DFT results

Task: estimate the PBE result for GaAl3B2P6 in Cm (-1.5% biaxial strain in the (100) plane).
Answer: conduction-band effective mass 0.33 m_0

Q: What does PBE+D3(BJ) give for NiIrCl6 in C2, monoclinic (-4.5% [100] uniaxial strain)?
A: The cell length a is 5.697 Å, the lattice parameter b is 10.49 Å, the lattice parameter c is 5.908 Å, the D_calc is 4.566 g/cm3, the average nearest-neighbor distance is 2.314 Å and the shortest Cl nearest-neighbour distance is 2.297 Å.

Q: What does GFN1-xTB (tight binding) give for Ti2CN in P4/mmm, tetragonal ((100) biaxial strain, ε∥ = +1.5%, ε⊥ = 0)?
A: The E_strain is 8.617 meV/atom and the mean in-plane stress σ∥ (positive = tensile) is 8.252 GPa.

Q: What does PET-OMAD-S+D3(BJ) (machine-learned potential) give for K3BiO3 in P213, cubic ((111) biaxial strain, ε∥ = -2.25%, ε⊥ = 0)?
A: The E_strain is 3.721 meV/atom and the mean in-plane stress σ∥ (positive = tensile) is -1.475 GPa.

Task: estimate the PBE result for hcp Pd in P63/mmc, hexagonal (under biaxial strain of -2% in the (10-10) plane) (remark: doubtful).
Answer: mean Fermi velocity ⟨vF⟩ 2.344 10⁵ m/s

Task: estimate the r2SCAN result for CoNiAl2 in P21 (at 6 GPa).
Answer: electronic DOS in a window of about ±0.2 eV centered on the Fermi energy 0.712 states/eV per atom

Q: What does PBEsol give for Ba2ZrPbO6 in P4/mmm, tetragonal?
A: The conduction-band effective mass is 0.29 m_0.

Q: What does PBE give for Ba2CoWO6 in Fm-3m?
A: The magnetic moment is 0.30 μB/atom.
In experiments on Ba2CoWO6 (Fm-3m), the saturation moment per atom is 0.21 μB (in a saturating field, 1.6 K, pulsed-field magnetization).

Task: estimate the PBEsol result for Sn2TiSiO8 in I-4m2 (remark: doubtful).
Answer: reciprocal of the direction-averaged inverse hole effective mass 4.469 m_0

Task: estimate the optB88-vdW result for WS3 in P-421m, tetragonal.
Answer: calculated electronic band gap 0.72 eV

Task: estimate the PBEsol result for PbSrRu2O6 in Fm-3m, cubic.
Answer: D_calc 8.180 g/cm3, average nearest-neighbor distance 2.122 Å, cell length a 7.838 Å and average distance from the Pb site to its 12 nearest neighbors 2.771 Å

Task: estimate the LDA (VWN) result for ZrFe6Ge6 in P6/mmm, hexagonal ((11-20) biaxial strain, ε∥ = +2.4%, ε⊥ = 0).
Answer: magnetic moment 0.87 μB/atom

Q: What does PBE give for tetrataenite (NiFe) (+0.75% [001] uniaxial strain) (remark: without LO-TO splitting)?
A: The highest Γ-point phonon frequency is 282 cm⁻¹.

Q: What does r²SCAN+rVV10 give for SnReS4 in P2/m, monoclinic?
A: The formation energy from the elements is -0.41 eV/atom.

Q: What does r2SCAN give for Ba2CuTe3 in P-6, hexagonal?
A: The formation energy from the elements is -0.99 eV/atom.

Task: estimate the PBEsol result for La2ReO5 in I4/m, tetragonal (-1.5% [110] uniaxial strain).
Answer: volume 14.7 Å^3/atom